When Sn2Sb2Te5 (space group No. 8) is calculated with MACE-MPA-0 (machine-learned potential), the ΔEf is -0.19 eV atom⁻¹. We ran DFT-PBEsol on Cu2HfP2 (space group P-3m1) and found that its ΔEf is -0.67 eV atom⁻¹. When VGe2I6 (space group No. 12) is calculated with N12 (remark: doubtful: it includes the strain energy of another functional's geometry), the ΔEf is -0.32 eV atom⁻¹. When HgGeO3 (space group No. 167) is calculated with rSCAN (remark: doubtful: it includes the strain energy of another functional's geometry), the ΔEf is -1.15 eV atom⁻¹. We ran r2SCAN-L on ZnFeSe2 (space group No. 115) (remark: not the ground state; doubtful: it includes the strain energy of another functional's geometry) and found that its ΔEf is -0.32 eV atom⁻¹. When YScSi (space group No. 129) is calculated with SCAN, the ΔEf is -0.72 eV atom⁻¹. We ran DFT-HSE06 on CaMgIn2 (space group No. 225) and found that its ΔEf is -0.33 eV atom⁻¹. When WRh2Al (space group No. 123) is calculated with DFT (LDA), the ΔEf is -0.65 eV atom⁻¹. We ran PET-OMat-S+D3(BJ) (machine-learned potential) on In6As5Sb (space group No. 25) and found that its ΔEf is -0.14 eV atom⁻¹. When Au2Ni3AgIn2 (space group No. 21) is calculated with DFT-PBEsol, the ΔEf is -0.04 eV atom⁻¹. Measurements on NbFe2 (C14 Laves (MgZn2 type), P63/mmc) find a formation enthalpy of -40.8 kJ/mol (drop solution calorimetry). We ran RPA@PBEsol on NbFe2 (space group No. 139) (remark: doubtful: it includes the strain energy of another functional's geometry) and found that its ΔEf is -0.01 eV atom⁻¹. We ran DFT-PBEsol on Ga2Al2N3P (space group No. 35) and found that its ΔEf is -0.69 eV atom⁻¹. We ran DFT-HSE06 on CaYZn2Ge2 (space group No. 164) and found that its ΔEf is -0.63 eV atom⁻¹. We ran DFT-PBEsol on LuSc2S3 (space group No. 164) and found that its ΔEf is -2.00 eV atom⁻¹. We ran DFT-r2SCAN on ScSbFe2O6 (space group No. 146) (remark: not the ground state) and found that its ΔEf is -2.00 eV atom⁻¹. When Ga2SSeTe (space group Cm) is calculated with DFT-r2SCAN, the ΔEf is -0.60 eV atom⁻¹.